Simulation summary

hausmannite (Mn$_{3}$O$_{4}$) was studied in harmonic phonons (r²SCAN+U, with PBEsol+U's Born charges), where its softest zone-centre optic mode frequency (r²SCAN+U, negative when imaginary) equals 123 cm^-1, its max. phonon frequency at q = 0 (r2SCAN+U, without NAC) equals 642 cm^-1, its min ω$_{ph}$(q) over cell-doubling q (r2SCAN+U, < 0 if imaginary) equals 80 cm^-1, its lowest phonon frequency ω$_{min}$ in r2SCAN+U (negative if imaginary, otherwise set to 0) equals 0 cm^-1, its maximum phonon frequency ω$_{max}$ calculated with r²SCAN+U equals 675 cm^-1 and its centroid of the r2SCAN+U phonon DOS equals 355 cm^-1. Measurements on Mn3O4 (I41/amd) find a highest zone-centre phonon of 660 cm⁻¹ (tetragonal spinel, single crystal, 300 K, Raman scattering).

cubic CaFe$_{3}$Ti$_{4}$O$_{12}$ (Im$\bar{3}$) was studied in harmonic phonons (r²SCAN+U, with PBEsol+U's Born charges), where its softest zone-centre optic mode frequency (r²SCAN+U, negative when imaginary) equals -39 cm^-1, its max. phonon frequency at q = 0 (r2SCAN+U, without NAC) equals 748 cm^-1, its min ω$_{ph}$(q) over cell-doubling q (r2SCAN+U, < 0 if imaginary) equals -18 cm^-1, its lowest phonon frequency ω$_{min}$ in r2SCAN+U (negative if imaginary, otherwise set to 0) equals -39 cm^-1 and its maximum phonon frequency ω$_{max}$ calculated with r²SCAN+U equals 786 cm^-1.

Within harmonic phonons (r²SCAN+U, with PBEsol+U's Born charges), tetragonal NiTa$_{2}$O$_{6}$ (P4$_{2}$/mnm) is found to have a softest zone-centre optic mode frequency (r²SCAN+U, negative when imaginary) of 28 cm^-1, a max. phonon frequency at q = 0 (r2SCAN+U, without NAC) of 886 cm^-1, a min ω$_{ph}$(q) over cell-doubling q (r2SCAN+U, < 0 if imaginary) of 23 cm^-1, a lowest phonon frequency ω$_{min}$ in r2SCAN+U (negative if imaginary, otherwise set to 0) of 0 cm^-1, a maximum phonon frequency ω$_{max}$ calculated with r²SCAN+U of 886 cm^-1 and a centroid of the r2SCAN+U phonon DOS of 367 cm^-1.

Within harmonic phonons (r²SCAN+U, with PBEsol+U's Born charges), hexagonal Mg$_{2}$V$_{3}$O$_{8}$ (P6$_{3}$mc) is found to have a softest zone-centre optic mode frequency (r²SCAN+U, negative when imaginary) of -536 cm^-1, a max. phonon frequency at q = 0 (r2SCAN+U, without NAC) of 748 cm^-1, a min ω$_{ph}$(q) over cell-doubling q (r2SCAN+U, < 0 if imaginary) of -534 cm^-1, a lowest phonon frequency ω$_{min}$ in r2SCAN+U (negative if imaginary, otherwise set to 0) of -536 cm^-1 and a maximum phonon frequency ω$_{max}$ calculated with r²SCAN+U of 752 cm^-1.

Within harmonic phonons (r²SCAN+U, with PBEsol+U's Born charges), monoclinic Ba$_{15}$CaCu$_{8}$O$_{24}$ (C2) is found to have a softest zone-centre optic mode frequency (r²SCAN+U, negative when imaginary) of 73 cm^-1, a max. phonon frequency at q = 0 (r2SCAN+U, without NAC) of 492 cm^-1, a min ω$_{ph}$(q) over cell-doubling q (r2SCAN+U, < 0 if imaginary) of 40 cm^-1, a lowest phonon frequency ω$_{min}$ in r2SCAN+U (negative if imaginary, otherwise set to 0) of 0 cm^-1, a maximum phonon frequency ω$_{max}$ calculated with r²SCAN+U of 529 cm^-1 and a centroid of the r2SCAN+U phonon DOS of 230 cm^-1.

Within harmonic phonons (r²SCAN+U, with PBEsol+U's Born charges), In3CrF6 (Pmn21) is found to have a softest zone-centre optic mode frequency (r²SCAN+U, negative when imaginary) of 21 cm^-1, a max. phonon frequency at q = 0 (r2SCAN+U, without NAC) of 532 cm^-1, a min ω$_{ph}$(q) over cell-doubling q (r2SCAN+U, < 0 if imaginary) of 15 cm^-1, a lowest phonon frequency ω$_{min}$ in r2SCAN+U (negative if imaginary, otherwise set to 0) of 0 cm^-1, a maximum phonon frequency ω$_{max}$ calculated with r²SCAN+U of 547 cm^-1 and a centroid of the r2SCAN+U phonon DOS of 210 cm^-1.